| crystal | space group | functional | result | observed |
|---|---|---|---|---|
| Hf<sub>7</sub>O<sub>10</sub>F<sub>8</sub> | P2<sub>1</sub>/m, monoclinic | HSE06, of the electrons alone, at long wavelengths | index of refraction 1.786; refractive index anisotropy (Δn) 0.256 | - |
| AgNbO<sub>3</sub> (silver niobium oxide) | Pmc2<sub>1</sub>, orthorhombic | r2SCAN, of the electrons alone, at long wavelengths | index of refraction 2.455; refractive index anisotropy (Δn) 0.180 | - |
| HfNaF<sub>5</sub> | Cmcm, orthorhombic | r2SCAN, of the electrons alone, at long wavelengths | index of refraction 1.431; refractive index anisotropy (Δn) 0.045 | - |
| KIO<sub>3</sub> (potassium iodate) | R3c, rhombohedral | r2SCAN, of the electrons alone, at long wavelengths | index of refraction 1.815; refractive index anisotropy (Δn) 0.138 | KIO3 (P1): refractive index = 1.8358 (single crystal, at 589.3 nm, greatest principal value) |
| Mg<sub>2</sub>SiTe<sub>4</sub> | Pnma, orthorhombic | r2SCAN, of the electrons alone, at long wavelengths | index of refraction 2.711; refractive index anisotropy (Δn) 0.189 | - |
| ZnSi<sub>2</sub>O<sub>5</sub> | Cccm, orthorhombic | r2SCAN, of the electrons alone, at long wavelengths | index of refraction 1.540; refractive index anisotropy (Δn) 0.046 | - |
| HfZrO<sub>4</sub> (HZO) | P-4m2, tetragonal | r2SCAN, of the electrons alone, at long wavelengths | index of refraction 2.214; refractive index anisotropy (Δn) 0.120 | - |
| CaNaSbO<sub>4</sub> | Pmc2<sub>1</sub>, orthorhombic | r2SCAN, of the electrons alone, at long wavelengths | index of refraction 1.829; refractive index anisotropy (Δn) 0.152 | - |
| Zr<sub>4</sub>Li<sub>6</sub>S<sub>11</sub> | C2/m, monoclinic | r2SCAN, of the electrons alone, at long wavelengths | index of refraction 2.628; refractive index anisotropy (Δn) 0.434 | - |
| Mo<sub>2</sub>WTe<sub>2</sub>O<sub>15</sub> | R3c, rhombohedral | r2SCAN, of the electrons alone, at long wavelengths | index of refraction 2.550; refractive index anisotropy (Δn) 0.023 | - |
| ScCuSeS | P3m1, trigonal | r2SCAN, of the electrons alone, at long wavelengths | index of refraction 3.140; refractive index anisotropy (Δn) 0.082 | - |
| NaSi2BO6 | P1 | r2SCAN, of the electrons alone, at long wavelengths | index of refraction 1.521; refractive index anisotropy (Δn) 0.009 | - |
| TmAl<sub>3</sub>(BO<sub>3</sub>)<sub>4</sub> (thulium aluminum borate) | R32, rhombohedral | r2SCAN, of the electrons alone, at long wavelengths | index of refraction 1.751; refractive index anisotropy (Δn) 0.072 | - |
| SnPtSe | Pca2<sub>1</sub>, orthorhombic | r2SCAN, of the electrons alone, at long wavelengths | index of refraction 4.520; refractive index anisotropy (Δn) 0.082 | - |
| Mg<sub>2</sub>TlNaF<sub>6</sub> | R3, rhombohedral | r2SCAN, of the electrons alone, at long wavelengths | index of refraction 1.578; refractive index anisotropy (Δn) 0.002 | - |
| WO3 | R3c | r2SCAN+U, of the electrons alone | index of refraction 2.290; refractive index anisotropy (Δn) 0.120 | WO3 (P21/c): refractive index = 2.5 (single crystal, 298 K, mean of principal indices, modified Chaulnes method), size of the birefringence = 0.42 (single crystal, 298 K, maximum birefringence, modified Chaulnes method) |
| SrSiF<sub>6</sub> (strontium fluorosilicate) | Fm-3m, cubic | r2SCAN, of the electrons alone, at long wavelengths | index of refraction 1.319; refractive index anisotropy (Δn) 0.000 | - |
| LiSrAs | P-6m2 | r2SCAN, of the electrons alone, at long wavelengths | index of refraction 2.753; refractive index anisotropy (Δn) 0.271 | - |
| olivine-type YNaGeO<sub>4</sub> | - | r2SCAN, of the electrons alone, at long wavelengths | index of refraction 1.753; refractive index anisotropy (Δn) 0.044 | - |
| Zr<sub>4</sub>Ca<sub>3</sub>BaO<sub>12</sub> | R3, rhombohedral | r2SCAN, of the electrons alone, at long wavelengths | index of refraction 2.074; refractive index anisotropy (Δn) 0.010 | - |
| BaBr<sub>2</sub>Cl<sub>4</sub> | I422, tetragonal | r2SCAN, of the electrons alone | index of refraction 2.021 | - |
| YPrCl<sub>6</sub> | P-6, hexagonal | r2SCAN, of the electrons alone, at long wavelengths | index of refraction 1.896; refractive index anisotropy (Δn) 0.081 | - |
| OsSnS | Pmn2<sub>1</sub>, orthorhombic | r2SCAN, of the electrons alone, at long wavelengths | index of refraction 4.230; refractive index anisotropy (Δn) 0.302 | - |
| Mo<sub>4</sub>WTe<sub>4</sub>Se<sub>6</sub> | Cm, monoclinic | PBEsol, of the electrons alone, at long wavelengths | index of refraction 3.822; refractive index anisotropy (Δn) 1.336 | - |
| ScP<sub>3</sub>O<sub>8</sub>F<sub>2</sub> | P1, triclinic | r2SCAN, of the electrons alone, at long wavelengths | index of refraction 1.544; refractive index anisotropy (Δn) 0.075 | - |
| ZrV<sub>2</sub>O<sub>7</sub> (zirconium vanadate) | Pa-3, cubic | HSE06, of the electrons alone, at long wavelengths | index of refraction 1.877; refractive index anisotropy (Δn) 0.000 | - |
| Ti<sub>3</sub>K<sub>5</sub>O<sub>6</sub>F<sub>5</sub> | P2<sub>1</sub>, monoclinic | r2SCAN, of the electrons alone, at long wavelengths | index of refraction 1.822; refractive index anisotropy (Δn) 0.344 | - |
| BeS<sub>2</sub>C<sub>2</sub>N<sub>2</sub> | C2, monoclinic | LDA, of the electrons alone, at long wavelengths | index of refraction 1.884; refractive index anisotropy (Δn) 0.452 | - |
| Ac<sub>7</sub>Na<sub>3</sub>Cs<sub>4</sub>O<sub>14</sub> | R3m, rhombohedral | r2SCAN, of the electrons alone, at long wavelengths | index of refraction 1.906; refractive index anisotropy (Δn) 0.116 | - |
| CdLi<sub>2</sub>SiO<sub>4</sub> | I-42m, tetragonal | r2SCAN, of the electrons alone, at long wavelengths | index of refraction 1.766; refractive index anisotropy (Δn) 0.058 | - |
| NbKB<sub>2</sub>O<sub>6</sub> | Pmn2<sub>1</sub>, orthorhombic | r2SCAN, of the electrons alone, at long wavelengths | index of refraction 1.771; refractive index anisotropy (Δn) 0.030 | - |
| PdTl<sub>2</sub>Cl<sub>4</sub> | P4/mmm, tetragonal | r2SCAN, of the electrons alone | index of refraction 1.913 | - |